First-principles data

Within MACE-MPA-0+D3(BJ) (machine-learned potential), K<sub>2</sub>HgTiTe<sub>4</sub> (space group I-42m) (-4.5% (001) biaxial strain) is found to have a cell volume per atom of 31.0 Å³ per atom.

ordered In<sub>0.5</sub>Ga<sub>0.5</sub>N (space group P3m1) was studied in GW (G0W0@PBE), where its computed bandgap equals 1.10 eV. Experimentally, In0.5Ga0.5N (alloy, wurtzite, P63mc) has a band gap of 1.75 eV (film, 295 K, optical absorption).

Within SevenNet-l3i5+D3(BJ) (machine-learned potential), ordered InGa<sub>0.5</sub>Al<sub>0.5</sub>O<sub>3</sub> (space group P-6m2) (+3% (11-20) biaxial strain) is found to have a cell volume per atom of 11.8 Å³ per atom.

Li2TaNbO6 (space group R3) was studied in PBE+U, where its cell volume per atom equals 10.9 Å³ per atom.

Within DFT (PBEsol), TaN (space group P63/mmc) (-1.5% biaxial strain in the (0001) plane) is found to have a cell volume per atom of 10.4 Å³ per atom. As measured, unstrained TaN (P63/mmc) has a volume of 9.89 Å³/atom (diffraction).

ordered HgSe<sub>0.5</sub>Te<sub>0.5</sub> (space group R3m) was studied in SevenNet-l3i5 (machine-learned potential), where its lowest zone-center optical phonon frequency (negative if imaginary) equals 19.85 cm^-1.

InS (space group P-6m2) (lattice fixed to that of InSe) was studied in PBE0, where its computed bandgap equals 1.71 eV. Experiment gives unstrained InS (orthorhombic, Pnnm) a band gap of 2.11 eV (single crystal, 10 K, optical absorption).

ordered Zr<sub>0.5</sub>Ti<sub>0.5</sub>O<sub>2</sub> (space group I-4m2) was studied in rigid-ion Morse (force field) (remark: without LO-TO splitting), where its top zone-centre optical mode equals 939 cm^-1. In experiments on Zr0.5Ti0.5O2 (zirconium titanate, Zr/Ti disordered, Pbcn), the highest zone-centre phonon is 790 cm⁻¹ (powder, Raman spectroscopy).